First-principles data

According to DFT (PBE), a (110)-oriented surface of CsRbPtCl6 in F-43m, cubic (7.4 Å thin film) has a surface energy of 0.09 J/m². According to DFT (PBE), a neutral Hf self-interstitial (Hf_i) in Hf3ZrO8 in Amm2, orthorhombic (24-atom supercell, elemental reference states) (remark: doubtful) has a defect formation energy of 4.85 eV. At the r2SCAN meta-GGA level, a (010)-oriented surface of Pt2GeSi in P21/m, monoclinic (3.6 Å thin film) shows a calculated band gap of 0.00 eV. According to DFT (PBEsol), a (110)-oriented surface of NiCuZn2 in Pmmm, orthorhombic (4.2 Å thin film) has a surface energy of 1.44 J/m². At the DFT (PBE) level, a neutral In interstitial in InAlTe2 in R-3m (28-atom cell, from the pure elements) shows a defect formation energy of 1.10 eV. According to DFT (PBE), Pb10S8TeSe in P-1, triclinic has an energy of formation of -0.52 eV per atom. According to DFT-LDA, a (010)-oriented surface of ScInN2 in C2/m, monoclinic (4.8 Å thin film) has a mean distance to the nearest neighbour of 2.171 Å, a distance between the film's outermost nuclei of 3.297 Å and a shortest distance between two atoms of 2.034 Å. According to rVV10, a neutral O monovacancy (V_O) (next to 2 Ga and 2 In) in InGaO3 in R32, rhombohedral (40-atom supercell, elemental reference states) (remark: doubtful: it includes the strain energy of another functional's geometry) has a defect formation energy of 3.13 eV. When Pd (fcc, Fm-3m) is measured, the mean surface energy is 2.1 J/m². According to DFT-LDA, the (110) surface of Pd in Fm-3m (11.1 Å film) (remark: doubtful: it includes the strain energy of another functional's geometry) has a surface energy of 2.21 J/m². At the DFT (PBEsol) level, a (010)-oriented surface of HfZr2TiN2 in Amm2, orthorhombic (15.2 Å thin film) shows a work function of 3.38 eV. According to r2SCAN meta-GGA, CdHgTe2 in P-4m2, tetragonal has a calculated widest gap near the Fermi level of 0.267 eV and a calculated gap between filled and empty levels of 0.267 eV. According to PBE+D3, a Li dopant on a Zn site (Li_Zn) in ZnAl2O4 spinel (1/4 substitution) (remark: doubtful: it includes the strain energy of another functional's geometry) has a substitution energy of 0.85 eV. In the lab, CdSe (P63mc) shows a bulk modulus of 53.4 GPa. According to PBE+D4, zinc-blende CdSe in F-43m has a bulk modulus of 49 GPa. At the DFT (PBEsol) level, the (010) surface of TiSiO4 in Cmmm (9.4 Å film) shows an electron affinity of 6.80 eV. According to MACE-MPA-0 (machine-learned potential), Y6TaNbO14 in C2/m, monoclinic has an energy of formation of -3.51 eV per atom. According to DFT (PBEsol), the (111) surface of In in Im-3m (6.6 Å film) (remark: doubtful) has a density of states at the Fermi level of 0.532 states/eV per atom. According to PBE+D3(BJ), the (11-20) surface of LiInTe2 in P3m1 (6.8 Å film) has an ionization potential of 5.41 eV. At the DFT (PBEsol) level, a (010)-oriented surface of NaLiY2Se4 in C2/m, monoclinic (6.1 Å thin film) shows a surface energy of 0.90 J/m². According to DFT (PBEsol), an atomically thin sheet of Ga2TeSe has a lattice constant a of 3.905 Å, a mean distance to the nearest neighbour of 2.496 Å, a height between the outermost atoms of 4.872 Å and a mean distance from Ga to its 4 nearest neighbours of 2.531 Å. At the DFT (PBEsol) level, Mg2Hg2ZnTe5 in Cm, monoclinic shows a lattice constant a of 14.95 Å, a lattice constant b of 4.524 Å, a lattice constant c of 11.08 Å, a density of 5.861 g/cm³, a mean distance to the nearest neighbour of 2.730 Å and a β of the conventional cell of 119.3 °. According to DFT-LDA, a (11-20)-oriented surface of wurtzite AlP in P63mc, hexagonal (3.9 Å thin film) has an electron affinity of 3.78 eV. At the r2SCAN meta-GGA level, Cd2HgZnS2Se2 in Aem2 shows an energy of formation of -0.65 eV per atom. According to rSCAN, WRe2O9 in P4/mmm, tetragonal has a density of states within about 0.4 eV of the Fermi level of 0.153 states/eV per atom. At the WC level, a (100)-oriented surface of NbMo in Cmmm, orthorhombic (8.1 Å thin film) shows a work function of 3.81 eV. According to B3LYP, a (001)-oriented surface of YSc2N3 in Cmcm, orthorhombic (9.3 Å thin film) has a calculated band gap of 1.70 eV. According to r2SCAN meta-GGA, HfZr7N8 in C2/m, monoclinic has a lattice constant a of 11.22 Å, a lattice constant b of 6.482 Å and a lattice constant c of 5.601 Å. According to r2SCAN meta-GGA, a (010)-oriented surface of TaVO5 in P21/m, monoclinic (9.3 Å thin film) has an ionization potential of 6.67 eV. According to DFT (PBEsol), a (11-20)-oriented surface of wurtzite BeO in P63mc, hexagonal (13.5 Å thin film) has an ionization potential of 7.37 eV. According to GFN1-xTB (tight binding), an In dopant on a Pt site (In_Pt) in sudovikovite (PtSe2) (1/9 substitution) has a density of states within about 0.4 eV of the Fermi level of 0.344 states/eV per atom. At the SevenNet-l3i5+D3(BJ) (machine-learned potential) level, Al3GaN4 in P-43m shows a volume of 10.7 Å³ per atom. According to DFT (PBE), a F dopant on an O site (F_O) in layered LiCoO2 in R-3m, rhombohedral (1/14 substitution) has a lattice constant a of 2.854 Å, a lattice constant c of 14.15 Å, a mean distance from the doped site to its 6 nearest neighbours of 2.097 Å and a change in volume per atom of 1.413 %. At the DFT (PBEsol) level, Cd4Hg4Te3SSe4 in R3m, rhombohedral shows an energy of formation of -0.30 eV per atom.